Calculated properties

According to r²SCAN, Ba$_{2}$BiNbO$_{6}$ (space group Fm$\bar{3}$m, #225) has a total magnetic moment per atom of 0.00 μB per atom.
According to HSE06, ScVO$_{2}$(SeO$_{3}$)$_{2}$ (space group P2$_{1}$/c, #14) has a calculated E$_{g}$ (direct) of 4.15 eV.
At the r²SCAN level, RbKTa$_{2}$O$_{6}$ (space group P4/mmm, #123) shows a density ρ of 7.46 g/cm³, an energy relative to competing phases of 11 meV atom⁻¹ and an E$_{coh}$ of 6.33 eV per atom.
At the r2SCAN+rVV10 level, Na$_{3}$SCl (space group R3c, #161) shows a calculated E$_{gap}$ of 2.96 eV.
According to r²SCAN, EuPt$_{4}$B (space group P6/mmm, #191) has a mean atomic volume of 16.5 A^3/atom. Experiment gives it a volume of 16.94 Å³/atom (293 K, diffraction).
According to r2SCAN+rVV10, KCaI$_{3}$ (potassium calcium triiodide) (space group R$\bar{3}$, #148) has a formation enthalpy of -1.76 eV per atom.
According to HSE06, on the structure from r2SCAN, of the electrons alone, at long wavelengths, Li₃LuAs₂ (space group P3̄m1) has a birefringence Δn calculated with HSE06 of 0.028 and a n$_{HSE06}$ of 3.199.
At the Boltzmann equation in PET-MAD, on a structure that the potential relaxed and DFT didn't level, BaAu$_{2}$O$_{4}$ (space group I4$_{1}$/a, #88) (temperature: 300) shows an average phonon thermal conductivity at room temperature from Boltzmann transport with an ML potential of 9.41 W/(m·K), a MLIP-BTE lattice thermal conductivity κ$_{L}$ in the best-conducting direction at room temperature of 9.72 W/(m·K), a lowest directional lattice thermal conductivity at room temperature from the Boltzmann transport equation with a machine-learning interatomic potential of 9.26 W/(m·K), a MLIP-based Boltzmann-transport lattice thermal conductivity anisotropy (highest/lowest direction) at room temperature of 1.05, a κ$_{L}$,avg (300 K, isotopically pure, BTE, MLIP) of 9.44 W/(m·K) and a mode-averaged relative phonon linewidth ⟨Γ/ω⟩ (MLFF + BTE, 300 K) of 1.8 %.
According to phonons alone in PBEsol, at 300 K, CsAuCd$_{4}$As$_{2}$ (space group R$\bar{3}$m, #166) has an electron mean free path at room temperature of 29.6 nm.
According to r2SCAN+rVV10, from the optical spectrum, LiTlC$_{4}$ (space group Immm, #71) has a free-carrier plasma frequency ω$_{p}$ of 5.54 eV.
According to a calculation of effective masses (r2SCAN on HSE06's structure, without spin-orbit coupling), TlSbO3 (space group R-3) has a ⟨m$_{h}$*⟩ of 1.04 m_e, an electron effective mass for density of states calculations of 0.50 m_e, an electron effective mass in the lightest direction of 0.47 m_e, a maximum directional electron effective mass of 0.64 m_e, an interband spacing to the next-higher band at the electron band edge of 2.70 eV and a hole DOS mass of 1.64 m_e.
According to r²SCAN, LiBeGe2P (space group P3m1) has a formation enthalpy of -0.26 eV per atom.
According to r2SCAN+rVV10, Cs$_{2}$Ni$_{3}$P$_{3}$ (space group P$\bar{6}$m2, #187) has a mean atomic volume of 22.3 A^3/atom.
According to r²SCAN, SrMg$_{2}$P$_{2}$ (space group P$\bar{3}$m1, #164) has an electron effective mass for density of states calculations of 1.40 m_e, an electron effective mass in the lightest direction of 0.30 m_e, a maximum directional electron effective mass of 1.77 m_e, an interband spacing to the next-higher band at the electron band edge of 2.43 eV, a hole DOS mass of 1.77 m_e and a hole effective mass in the lightest direction of 0.68 m_e.
According to r²SCAN, phase III nitrate of potash has a r2SCAN high-frequency relative permittivity of 2.17.
According to r²SCAN, beta-NaFeO2-type lithium indium disulfide has a r2SCAN high-frequency relative permittivity of 4.59.
At the DD-r2SCANH with spin-orbit coupling level, BaAg$_{2}$SiSe$_{4}$ (space group I222, #23) shows a calculated E$_{gap}$ of 1.59 eV. In experiments on BaAg2SiSe4 (tetragonal, I-42m), the band gap is 1.83 eV.
According to r2SCAN, of the electrons alone, TlLaBrCl$_{3}$ (space group Pmc2$_{1}$, #26) has a birefringence of 0.013 and a refraction index of 2.038.
According to r²SCAN, AgBe₃ScS₅ (space group R3m) has a formation enthalpy of -1.27 eV per atom.
According to r2SCAN, for the best-conducting or the mean polarisation, Mg$_{4}$Pt$_{5}$ZnGe$_{5}$ (space group Pnma, #62) (remark: above a zero of ε1 at 2.22 eV that is too damped to count) has a lowest plasmon excitation energy (polarization-averaged or polarized along the best-conducting direction) of 19.01 eV.
According to HSE06, NiAs-type BaO (space group P63/mmc) has a calculated E$_{g}$ (direct) of 3.91 eV. Experiment gives BaO (NaCl type, Fm-3m) a smallest direct gap of 3.98 eV (single crystal, 2 K, direct gap at X point).
According to r²SCAN, SrS$_{2}$ (strontium disulfide) (space group P4/mbm, #127) has a thermal pressure coefficient at room temperature (r2SCAN) of 2.30 MPa/K and a r2SCAN adiabatic barocaloric coefficient dT/dp at room temperature of 8.6 K/GPa.
According to optB86b-vdW, LaYSe$_{4}$ (space group P4mm, #99) has a mean atomic volume of 24.1 A^3/atom.
At the r²SCAN level, LiCuGa (space group P6$_{3}$/mmc, #194) shows an integrated solar absorptance A$_{sol}$ of an optically flat surface of 21 %, a −ε$_{1}$/ε$_{2}$ at 250 nm of 1.10, a reflectance (250 nm) of 63 %, a visible light transmittance of a film 10 nm thick of 37 %, a ΔR between polarizations at 250 nm of 8 points and a ratio of the two largest principal plasma energies (smaller/larger) of 0.91.
According to r2SCAN+rVV10, GeAsP (space group Cmc2$_{1}$, #36) has a mean atomic volume of 23.9 A^3/atom.
At the r²SCAN level, Ba$_{2}$BiRhO$_{6}$ (space group Fm$\bar{3}$m, #225) shows a density ρ of 7.52 g/cm³, an energy relative to competing phases of 65 meV atom⁻¹, an E$_{coh}$ of 4.75 eV per atom and a total density of states (TDOS) at E$_{F}$ of 0.55 per eV per atom.
At the r²SCAN level, NiAs-type TiAs (space group P63/mmc) shows a formation enthalpy of -1.05 eV per atom.
According to r²SCAN, KAg$_{3}$Se$_{2}$ (space group P$\bar{3}$m1, #164) has a mean atomic volume of 29.8 A^3/atom. In the lab, KAg3Se2 (C2/m) shows a volume of 23.98 Å³/atom (diffraction).
According to r2SCAN+rVV10, BaPdPb (space group P2$_{1}$3, #198) has a density ρ of 7.93 g/cm³, an energy relative to competing phases of 55 meV atom⁻¹, an E$_{coh}$ of 3.91 eV per atom and a total density of states (TDOS) at E$_{F}$ of 0.23 per eV per atom.
At the r²SCAN level, Ti$_{2}$BeAlB (space group Immm, #71) shows a formation enthalpy of -0.57 eV per atom.
According to r²SCAN, LiPtH2 (space group R-3m) has a total magnetic moment per atom of 0.00 μB per atom.
At the r2SCAN+rVV10 level, LiMg4Sb3 (space group R-3m) shows a total magnetic moment per atom of 0.00 μB per atom.